* Sn2MgO3 (P4/nmm): rev-vdW-DF2 theoretical band gap Eg 1.21 eV
* cubic perovskite PbSnO3: B3LYP theoretical band gap Eg 3.32 eV; vs measured: PbSnO3 (Fd-3m): band gap 2.8 eV (powder, UV-vis diffuse reflectance)